Simulation summary

Within SevenNet-0 (machine-learned potential), tetragonal NOSrY (P4/mmm, No. 123) is found to have a formation energy of -2.08 eV atom⁻¹.
Within DFT (r2SCAN), tetragonal Al2GaN3 (I4/mmm, No. 139) (10 GPa) is found to have a volume per atom of 8.3 Å³ per atom.
Within rVV10, Pt3S5O (R3) is found to have a volume per atom of 18.0 Å³ per atom.
Within AM05, tetragonal ordered LaHg0.75Zn0.25 (P4/mmm, No. 123) (8 GPa) is found to have a volume per atom of 24.6 Å³ per atom.
Within SCAN+rVV10, trigonal H6Li2O6Pt (P-3, No. 147) is found to have a formation energy of -1.33 eV atom⁻¹.
LaAuSi2 (R-3m) was studied in DFT (r2SCAN), where its ρ(300 K) equals 46.2 uOhm cm.
Within DFT-PBEsol, Cd3Zn2STe4 (R3m) is found to have a volume per atom of 29.6 Å³ per atom.
Within hybrid DFT (HSE06), orthorhombic Al3AsP2 (Pmn2_1, No. 31) (in the Ga3P2As lattice) is found to have a theoretical direct band gap of 1.958 eV.
Within DFT-PBEsol, rhombohedral BaBrCaP (R3m, No. 160) is found to have a static dielectric constant of 14.0.
AlB2-type B2Zr (-0.8% [1-100] uniaxial strain) was studied in DFT-PBEsol (remark: without LO-TO splitting), where its highest optical phonon frequency at Γ equals 810 cm^-1.
Within DFT (r2SCAN), rutile HfO2 (P4_2/mnm, No. 136) (biaxially strained by -1% in the (001) plane) is found to have a cell length a of 4.768 Å, a c lattice constant of 3.227 Å, a density of 9.526 g cm⁻³, a ⟨dNN⟩ of 2.060 Å, a shortest bond length from O to its first coordination sphere of 2.060 Å and a maximum first-shell O–neighbour separation r_max of 2.079 Å. In the lab, unstrained HfO2 (phase not stated) shows a density of 10 g/cm³.
Within hybrid DFT (HSE06), tetragonal BeH2 (I-42d, No. 122) (-3.6% [100] uniaxial strain) is found to have a theoretical direct band gap of 7.059 eV.
Within DFT (LDA), rhombohedral AsSe (R-3m, No. 166) is found to have a volume per atom of 20.6 Å³ per atom. Measurements on AsSe (P21/c) find a volume of 26.63 Å³/atom (diffraction).
orthorhombic Au2BiCs4Sb (Amm2, No. 38) was studied in DFT-PBEsol, where its hole effective mass (harmonic mean over directions) equals 1.085 m0, its arithmetic mean of the Voigt and Reuss shear moduli equals 4.64 GPa, its modulus of elasticity (Hill average) equals 12.48 GPa, its Poisson's ratio (Voigt–Reuss–Hill average) equals 0.345 and its polycrystalline longitudinal sound velocity equals 1.760 km s⁻¹.
monoclinic Ag2SSc2Se3 (C2, No. 5) was studied in PET-OMat-S (machine-learned potential), where its elastic-constant Debye temperature TD equals 151.5 K.
Within TASK, monoclinic Li2O4RhY (P2/m, No. 10) (remark: doubtful) is found to have an electron effective mass of 2.14 m0.